As measured, KLuS2 (R-3m) has an optical gap of 4.03 eV (at room temperature, by photoluminescence excitation, on Eu-doped single-crystalline platelets). At the r²SCAN level, KLuS2 (R-3m) shows a calculated band gap E$_g$ of 2.76 eV. According to rev-vdW-DF2, InSbSeTe2 (Cm) has a calculated band gap E$_g$ of 0.20 eV. In the lab, Au1 I1 Te1 (P21/c) shows an optical gap of 0.9 eV (approximate value, spectral reflectance). According to r2SCAN+D3(BJ), Au1 I1 Te1 (No. 14) has a calculated band gap E$_g$ of 1.11 eV. At the GGA-PBEsol level, In1 N4 Sc2 Y1 (No. 160) (-3.6% biaxial strain in (0001), no Poisson relaxation) shows a calculated band gap E$_g$ of 0.41 eV. According to PBE0@PBE, Ba1 Ca1 O8 W2 (No. 82) (under an applied pressure of 5 GPa) has a calculated band gap E$_g$ of 6.80 eV. At the LDA level, Ti2NbN3 (P-3m1) (+1.2% biaxial strain in the (0001) plane) shows a calculated band gap E$_g$ of 0.00 eV. At the r2SCAN+D3(BJ) level, Ga2 In2 Se3 Te1 (No. 156) shows a calculated band gap E$_g$ of 0.53 eV. At the LDA level, La2Zn17 (R-3m) (+0.75% uniaxial strain along [1-100]) shows a calculated band gap E$_g$ of 0.00 eV. According to HSE06@PBE, Cd4 S2 Se1 Te1 (No. 8) (-3% biaxial strain parallel to (001)) has a calculated band gap E$_g$ of 1.05 eV. At the HSE06@PBE level, Cs2AuInCl6 (Pmn21) shows a calculated band gap E$_g$ of 2.02 eV. At the LDA level, Na2MnO3 (C2/m) (remark: not the ground state) shows a calculated band gap E$_g$ of 1.00 eV. At the revPBE level, Ag1 Au1 Hg6 (No. 166) shows a calculated band gap E$_g$ of 0.00 eV. According to GGA-PBEsol, Cd3 Hg1 Se5 Zn1 (No. 9) has a calculated band gap E$_g$ of 0.25 eV. According to LDA, Ge1 O8 Si3 (No. 5) (+2% biaxial strain in (100), no Poisson relaxation) has a calculated band gap E$_g$ of 4.82 eV. Experiment gives Mo1 S2 Se2 W1 (alloy, P63/mmc) an optical gap of 1.74 eV (nanostructure, UV-Vis absorbance). According to GW (G0W0 from PBE), Mo1 S2 Se2 W1 (No. 6) has a calculated band gap E$_g$ of 1.31 eV. According to HSE06@PBE, Cd4 S4 Se1 Zn1 (No. 8) (under uniaxial strain of -2.4% in the [010] direction) has a calculated band gap E$_g$ of 1.84 eV. At the LDA level, SnGe3S2Se2 (Pm) (+1.6% biaxial strain in the (001) plane, other dimensions held) shows a calculated band gap E$_g$ of 0.83 eV. Measurements on CuAl0.5Ga0.5O2 (alloy, R-3m) find a band gap of 2.84 eV (optical absorption). According to PBE0, Al1 Cu2 Ga1 O4 (No. 164) has a calculated band gap E$_g$ of 3.43 eV. In the lab, unstrained O4 Ti1 Zr1 (alloy, Pbcn) shows a band gap of 3.65 eV (diffuse reflectance at room temperature). According to GW (G0W0 from PBE), O4 Ti1 Zr1 (No. 216) (in the GeTiO$_4$ lattice) has a calculated band gap E$_g$ of 6.48 eV. According to GGA-PBEsol, Na6VWO8 (P2) (remark: doubtful: the gap is so narrow that the bands may be crossed or inverted) has a calculated band gap E$_g$ of 0.03 eV. According to PW91, Nb3 Ta1 (No. 225) has a calculated band gap E$_g$ of 0.00 eV. According to r²SCAN, Ga1 N4 Sc3 (No. 139) has a calculated band gap E$_g$ of 0.96 eV. According to HSE06@PBE, Ag2PbSnSe4 (I-4) (+1.12% shear strain between [110] and [001]) has a calculated band gap E$_g$ of 1.11 eV. According to HSE06@PBE, Al5 B1 In2 N8 (No. 156) (under an applied pressure of 3 GPa) has a calculated band gap E$_g$ of 2.11 eV.